Ti2HfSn in Cmcm by optPBE-vdW -> E_f -0.29 eV/atom
inverse spinel cadmium stannate in Imma by PBEsol -> atomic volume 13.9 Å³/atom [lab value: Cd2SnO4 (Pbam): volume = 12.51 Å³/atom (diffraction)]
Ti2NbSn in P4/mmm by HSE06 -> calculated band gap 0.00 eV
Ba2MgTe2Cl2 in I4/mmm by r²SCAN+rVV10+SOC -> directional harmonic mean hole mass ⟨1/mh*⟩⁻¹ 0.495 m0
cubic FeIn in Pm-3m by LDA -> average DOS within approximately ±0.2 eV of the Fermi level 1.404 states/eV per atom, avg. Fermi velocity vF 2.759 10⁵ m/s, DOS spin polarization near EF -58.27 %, highest spin magnetic moment among all atomic sites 1.677 μB
rhombohedral Ge3Sc2SeTe5 in R3m by HSE06 -> calculated band gap 0.00 eV
trigonal Ag2GaInO4 in P-3m1 by PBEsol -> atomic volume 13.3 Å³/atom
orthorhombic Ba2NiN2 in Fmmm by PBE0 -> calculated band gap 2.25 eV
rhombohedral LiFeF6 in R-3, shear strain of +1.8% between the [0001] and [11-20] directions by MS-PBEl -> highest spin magnetic moment among all atomic sites 2.307 μB
WB2 in Pmmn by HSE06 -> E_f -0.36 eV/atom
tetragonal SrPb2Bi in P4/mmm, biaxially strained by +1.6% in the (110) plane, cell otherwise fixed by sX-LDA -> avg. Fermi velocity vF 6.469 10⁵ m/s
tetragonal Y3Ru2In in P4/mmm, (110) plane strained biaxially by +1% by r²SCAN -> average DOS within approximately ±0.2 eV of the Fermi level 0.508 states/eV per atom, strain energy Es 1.721 meV atom⁻¹, average of the two in-plane principal stresses (tension taken as positive) 1.243 GPa